Simulation summary

When alpha-Mo3Bi2O12 is calculated with optB86b-vdW, the formation energy per atom is -1.91 eV/atom.
We ran LAK on the gold selenide AuSe (C2/m, no. 12) and found that its formation energy per atom is -0.21 eV/atom. Measurements on it find a formation enthalpy of -8.36 kJ/mol (with 3–5% of the gold replaced by silver, at 298 K, by solid-state galvanic cells).
When the cesium erbium zinc telluride CsErZnTe3 (Cmcm, no. 63) is calculated with vdW-DF2, the formation energy per atom is -1.14 eV/atom.
When Lu5Si3 (P63/mcm) is calculated with r2SCAN, the formation energy per atom is -0.76 eV/atom.
We ran r2SCANh on Gd5Si3 (P63/mcm) and found that its formation energy per atom is -0.73 eV/atom.
When ZrGeTe4 (Cmc21, no. 36) is calculated with MS2, the formation energy per atom is -0.56 eV/atom.
We ran revPBE on the thallium mercury sulfide Tl2Hg3S4 (C2/c, no. 15) (remark: it relaxed far from the starting structure) and found that its formation energy per atom is -0.17 eV/atom.
When the barium samarium indium selenide Ba2SmInSe5 (Cmc21, no. 36) is calculated with optB88-vdW, the formation energy per atom is -1.73 eV/atom.
When C14 Os2Y (P63/mmc, no. 194) is calculated with B3LYP, the formation energy per atom is -0.44 eV/atom. As measured, it has a formation enthalpy of -74.4 kJ/mol (powder, direct synthesis calorimetry at 1473 K).
We ran HSE06 on LaPO4 (P21/c) and found that its formation energy per atom is -3.19 eV/atom. As measured, LaPO4 (P21/c) has a formation enthalpy of -1912.5 kJ/mol (monoclinic, 298 K).
When rhombohedral NbLiO3 (R3c, no. 161) is calculated with optB88-vdW, the formation energy per atom is -2.83 eV/atom. Experimentally, it has a formation enthalpy of -1342 kJ/mol (rhombohedral, powder, 298 K, oxide melt solution calorimetry with thermochemical cycle).
We ran optB86b-vdW on In2Li2GeSe6 (Cc, no. 9) and found that its formation energy per atom is -0.68 eV/atom.